DFT results

Task: estimate the HSE06@PBE result for corundum-type In2O3 in R-3c (+2% biaxial strain in the (11-20) plane, other dimensions held).
Answer: theoretical electronic band gap 2.37 eV
Experiment gives unstrained In2O3 (corundum type, R-3c) a band gap of 3.0 eV (approximate).

Task: estimate the WC result for SiGe in Pmma (-3% biaxial strain in the (100) plane, other dimensions held).
Answer: theoretical electronic band gap 0.00 eV
Measurements on Si0.5Ge0.5 (alloy, amorphous) find an optical gap of 1.43 eV (film, hydrogenated a-Si,Ge:H, about 50 at.% Ge, magnetron sputtered, Tauc plot).

Q: What does DFT (PBEsol) give for SnSi3C2Ge2 in Pmm2 (-1.2% biaxial strain in the (100) plane)?
A: The theoretical electronic band gap is 0.00 eV.

Task: estimate the DFT (PBE) result for Co5Ag2Cu in P3m1.
Answer: theoretical electronic band gap 0.00 eV

Task: estimate the BLYP+D3 result for ZnTe (+1.2% biaxial strain in the (001) plane).
Answer: theoretical electronic band gap 0.96 eV
As measured, unstrained ZnTe (F-43m) has a band gap of 2.3 eV (bulk).

Task: estimate the DFT (PBE) result for B4NP3 in Pmm2.
Answer: theoretical electronic band gap 0.70 eV

Task: estimate the PW91 result for BaPbRu2O6 in Imm2.
Answer: theoretical electronic band gap 0.00 eV

Task: estimate the HSE06@PBE result for anti-K2NiF4-type Ca4Sb2O (on the lattice of Ca4Bi2O).
Answer: theoretical electronic band gap 1.76 eV

Q: What does HSE06 hybrid DFT give for Rb2SnI6 in Fm-3m?
A: The theoretical electronic band gap is 0.91 eV.

Q: What does HSE06+D3(BJ) give for Al6P2NAs3 in P31m (on the lattice of Ga6P2NAs3)?
A: The theoretical electronic band gap is 1.36 eV.

Task: estimate the GW (G0W0@PBE) result for WMoS2Se2 in Pm (-3% biaxial strain in the (001) plane) (remark: doubtful).
Answer: theoretical electronic band gap 1.21 eV
Measurements on WMoS2Se2 (alloy, P63/mmc) find an optical gap of 1.74 eV (nanostructure, UV-Vis absorbance).

Task: estimate the DFT (PBEsol) result for WMo2Pt6 in C2/m (-2.4% uniaxial strain along [001], other dimensions held).
Answer: theoretical electronic band gap 0.00 eV